Compound, Symmetry, Case, experiment, Method, Remark, Heat of formation [eV atom⁻¹]
MgHfZr, "P2/m, monoclinic", 1 + 1 superlattice, -, HSE06 hybrid DFT, doubtful: it includes the strain energy of another functional's geometry, 0.02
YbPdSb, "F-43m, cubic", -, -, LAK, -, -0.95
Fe2PtNi3, "P4/mmm, tetragonal", -, -, r2SCAN meta-GGA, doubtful: it includes the strain energy of another functional's geometry, -0.07
TaAu3Zn2, "P4/mmm, tetragonal", -, -, MACE-MPA-0 (machine-learned potential), -, -0.15
Pd3Cu2, R-3m, -, -, r2SCAN meta-GGA, -, -0.03
CaCuAuSn2, "P2/c, monoclinic", 2 + 2 superlattice, -, r²SCAN+D3(BJ), -, -0.42
Fe2MnPt, "P-6m2, hexagonal", -, -, DFT (PBEsol), -, 0.16
CrTi2HfN4, "Cm, monoclinic", -, -, MACE-MPA-0 (machine-learned potential), -, -1.42
LaMn2, "Fd-3m, cubic", -, -, SOGGA, not the ground state; doubtful: it includes the strain energy of another functional's geometry, 0.28
HfZrCuAgSn4, "Pm, monoclinic", 2 + 2 superlattice, -, r2SCAN meta-GGA, -, -0.23
AuAlZn, "P4/nmm, tetragonal", 3 + 3 superlattice, -, optPBE-vdW, -, -0.30
ordered Ta2.5Nb2.5Mn, "Pmma, orthorhombic", 2 + 2 superlattice, -, DFT (PBEsol), -, -0.02
Mg2C3, "C2/m, monoclinic", -, Mg2C3 (Pnnm): formation enthalpy 0.165 eV/atom (298 K), revTPSS, doubtful: it includes the strain energy of another functional's geometry, 0.05
MnSnNi6, "P4/mmm, tetragonal", 1 + 1 superlattice, -, DFT-LDA, -, -0.12
ordered Ba0.5Sr0.5Sb2, "Pm, monoclinic", 1 + 1 superlattice, -, MS-PBEl, doubtful: it includes the strain energy of another functional's geometry, -0.72
FePdNi2, P4/mmm, -, -, DFT-LDA, doubtful: it includes the strain energy of another functional's geometry, -0.01
cubic SrGeO3, -, -, -, MACE-MPA-0 (machine-learned potential), -, -2.35
GeS2, P42/nmc, -, "GeS2 (P21/c): formation enthalpy -125 kJ/mol (at 298 K, by fluorine bomb calorimetry)", rev-vdW-DF2, -, -0.40
FeNi2W, "P4/mmm, tetragonal", -, -, WC, doubtful: it includes the strain energy of another functional's geometry, -0.02
cubic TiS2, "Fd-3m, cubic", -, "TiS2 (P-3m1): formation enthalpy -426.9 kJ/mol (powder, combustion calorimetry)", DFT (PBEsol), -, -1.36
Y2PdAg, Fm-3m, -, -, TM, doubtful: it includes the strain energy of another functional's geometry, -0.51
Sc3BiSbTe, P2/m, 1 + 1 superlattice, -, vdW-DF3-opt1, doubtful: it includes the strain energy of another functional's geometry, -1.00
ordered Os4Al0.5Ga0.5, "P4/n, tetragonal", 2 + 2 superlattice, -, DFT (PBEsol), -, 0.17
TaNbCrMoC2, "P3m1, trigonal", 1 + 1 superlattice, -, r2SCAN meta-GGA, -, -0.30